First-principles data

Al<sub>4</sub>ZnMgO<sub>8</sub> (F-43m), +3.6% (001) biaxial strain, out-of-plane dimension fixed | GGA-PBE | theoretical E<sub>g</sub>^dir 3.871 eV
rock-salt LiCl, (001) plane strained biaxially by +2% | GW (G0W0@PBE) | theoretical E<sub>g</sub>^dir 8.949 eV; vs measured: unstrained LiCl (Fm-3m): band gap 9.4 eV
Ga<sub>5</sub>P<sub>3</sub>As<sub>2</sub> (I-4m2) | rVV10 | theoretical E<sub>g</sub>^dir 1.140 eV; vs measured: GaP0.6As0.4 (alloy, F-43m): smallest direct gap 2.16 eV (polycrystal, 1e+17 carriers per cm³, 300 K, electroreflectance)
cubic BiLi<sub>3</sub>, +2.4% (001) biaxial strain, out-of-plane dimension fixed | GW (G0W0@PBE) | theoretical E<sub>g</sub>^dir 1.582 eV
NbRbO<sub>3</sub> (P4mm), lattice fixed to that of KNbO<sub>3</sub> | GW (G0W0@LDA) | theoretical E<sub>g</sub>^dir 3.742 eV
wurtzite SiGe (P6<sub>3</sub>mc) | HSEsol | theoretical E<sub>g</sub>^dir 1.048 eV
cubic TiBaO<sub>3</sub> (Pm-3m), +1.5% (001) biaxial strain, out-of-plane dimension fixed | GW (G0W0@LDA) | theoretical E<sub>g</sub>^dir 3.171 eV; vs measured: unstrained TiBaO3 (Pm-3m): band gap 3.41 eV (thermal gap from high-temperature equilibrium conductivity (above 600 C), conductivity minimum vs PO2)
MgZnO2 (P3m1), +2.4% biaxial strain in the (0001) plane | GW (G0W0@PBE) | theoretical E<sub>g</sub>^dir 3.279 eV; vs measured: MgZnO2 (alloy, P63mc): band gap 4.5 eV (film)
MgCd2ZnS4 (Pmmm) | r2SCAN meta-GGA | theoretical E<sub>g</sub>^dir 0.888 eV
AuCu2I3 (P3m1), +2.4% uniaxial strain along [11-20] | r²SCANh | theoretical E<sub>g</sub>^dir 1.639 eV
WMoS2Se2 (Cm) | rVV10 | theoretical E<sub>g</sub>^dir 1.356 eV; vs measured: WMoS2Se2 (alloy, P63/mmc): optical gap 1.74 eV (nanostructure, UV-Vis absorbance)
RbLaS2 (rubidium lanthanum sulfide) (R-3m), under biaxial strain of +2% in the (0001) plane | HSE06@PBE | theoretical E<sub>g</sub>^dir 3.887 eV